Computed values

Ga7AlSb4As4 in P-42m, (110) surface; r²SCAN+rVV10; γ_surf 0.75 J/m²
CdTc2O8 in P-3m1; DFT-HSE06; average in-plane hole effective mass (HSE06) 3.06 m_e
stishovite-type BeF2; DFT-r2SCAN; magnetic moment 0.00 μB/atom
LiBe2NbO4 in P63/mmc, element: O; DFT-r2SCAN; avg. screening shift (O 1s) 1.82 eV
Cd3Zn5Br16 in P2/m; DFT-HSE06; calculated band gap 4.24 eV
hexagonal NiPd2GaTe2 in P63/mmc; DFT-r2SCAN; magnetic moment 0.00 μB/atom
tetragonal MgIn2SiP4 in I-42m; r²SCAN+rVV10; shear elastic modulus 36 GPa; modulus of elasticity 93 GPa
tetragonal Zn11Pb in I41/amd, (110) surface plane; DFT-r2SCAN; γ_surf 0.76 J/m²
Na2Si2O5 in P21/c; DFT-r2SCAN; average volume per atom 13.5 Å^3/atom [measured: volume 12.80 Å³/atom (diffraction)]
VSbO4 in P21/m; r²SCAN+rVV10; average volume per atom 15.2 Å^3/atom
monoclinic ordered Sn0.5Ge0.5O2 in P2/c; DFT-r2SCAN; ρ_calc 6.77 g/cc; energy relative to competing phases 35 meV per atom; crystal binding energy relative to isolated atoms 4.89 eV atom⁻¹
trigonal Ba2Sn4Te5Se in P-3m1; r²SCAN+rVV10; ρ_calc 5.91 g/cc; energy relative to competing phases 36 meV per atom; crystal binding energy relative to isolated atoms 3.70 eV atom⁻¹
trigonal KTl2La3Se6 in P-3m1, temperature: 300; DFT-HSE06; c-axis κ_l at T = 300 K obtained by solving the BTE at the HSE06 level 0.51 W/m·K
Be2CdPo3 in Fdd2, temperature: 300; Boltzmann equation in PET-MAD, on a structure that the potential relaxed and DFT didn't; direction-averaged lattice thermal conductivity at 300 K from the phonon BTE with a machine-learning interatomic potential 4.48 W/m·K; κ_ph at 300 K along the most thermally conductive direction, from the BTE using a machine learning potential (MLP) 4.90 W/m·K; lowest principal lattice thermal conductivity (LTC) at 300 K from a phonon BTE calculation with a machine learning potential (MLP) 3.99 W/m·K; max/min LTC anisotropy at 300 K (MLIP-BTE) 1.23; average isotopically pure lattice thermal conductivity at 300 K (BTE, machine-learning potential) 4.49 W/m·K; average phonon broadening relative to mode frequency at 300 K from the BTE with a machine-learning force field 1.19 %
monoclinic Ag3IO6 in C2/m, (20-1) surface plane; DFT-r2SCAN; electron work function 6.92 eV
monoclinic HgZn2Te3 in Cc; DFT-HSE06; average volume per atom 30.9 Å^3/atom
SrOs2Be2 in I4/mmm; SCAN; calculated band gap 0.00 eV
tetragonal HfMnCo4Al2 in P4/mmm; DFT-r2SCAN; ρ_calc 8.73 g/cc; energy relative to competing phases 22 meV per atom; crystal binding energy relative to isolated atoms 4.90 eV atom⁻¹; density of states at the Fermi level 0.27 per eV per atom
tetragonal Sc2AsS in I41/amd; DFT-r2SCAN; ρ_calc 4.27 g/cc; energy relative to competing phases 0 meV per atom; crystal binding energy relative to isolated atoms 5.34 eV atom⁻¹; density of states at the Fermi level 0.38 per eV per atom
L21 Fe2TiGe; r²SCAN+rVV10; shear elastic modulus 153 GPa; modulus of elasticity 378 GPa
monoclinic Rb2UWSb2O12 in P2; DFT-r2SCAN; compression modulus 50 GPa
Hf5FeOs2O in P4/mmm; DFT-r2SCAN; ρ_calc 15.48 g/cc; energy relative to competing phases 95 meV per atom; crystal binding energy relative to isolated atoms 7.15 eV atom⁻¹; density of states at the Fermi level 0.32 per eV per atom
trigonal ZnGa4Se5 in P3m1; r²SCAN with independent particles and HSE06's gap; polarization anisotropy of the absorption onset 1.32 eV; ε_∞ (IPA) 7.35; photovoltaic efficiency limit for an absorber thickness of 500 nm 23.3 %; optical absorption coefficient α at 589 nm 1.46 per μm
Tl2TiSi3O9 in P63/m; DFT-HSE06; calculated band gap 4.36 eV
Li7V2O6F3 in C2/m; r²SCAN+U; average volume per atom 8.4 Å^3/atom
rhombohedral ordered GeSe0.2S0.8 in R3m; DFT-HSE06; calculated band gap 0.48 eV
LaRh3O6 in C2/m; DFT-r2SCAN; formation enthalpy -1.62 eV atom⁻¹
cubic Au3Sn5P6 in I-43m; r²SCAN+rVV10; ρ_calc 7.24 g/cc; energy relative to competing phases 69 meV per atom; crystal binding energy relative to isolated atoms 3.61 eV atom⁻¹
tetragonal Hg2Ni3SbO8 in P43212; r²SCAN+U; ρ_calc 8.07 g/cc; energy relative to competing phases 27 meV per atom
cubic NbCo in Pm-3m; DFT-r2SCAN; average volume per atom 14.6 Å^3/atom
chalcopyrite BeGeN2, temperature: 300; DFT-HSE06; largest principal value of the lattice thermal conductivity tensor at 300 K (HSE06, phonon BTE) 91.70 W/m·K; average isotopically pure lattice thermal conductivity at 300 K (BTE, HSE06) 99.79 W/m·K; relative contribution of four-phonon processes to the scattering of heat-carrying modes at 300 K, from the Boltzmann transport equation with HSE06 1.2 %; phonon mean free path at which the normalized cumulative κ_L reaches 0.5 (BTE with HSE06, T = 300 K) 263.4 nm; lattice thermal conductivity κ_a at 300 K (Boltzmann transport, HSE06 hybrid functional) 77.31 W/m·K; bb component of the lattice thermal conductivity tensor at 300 K (BTE with HSE06 force constants) 77.31 W/m·K
hexagonal KNbO2 in P63/mmc; r²SCAN+rVV10; average volume per atom 12.5 Å^3/atom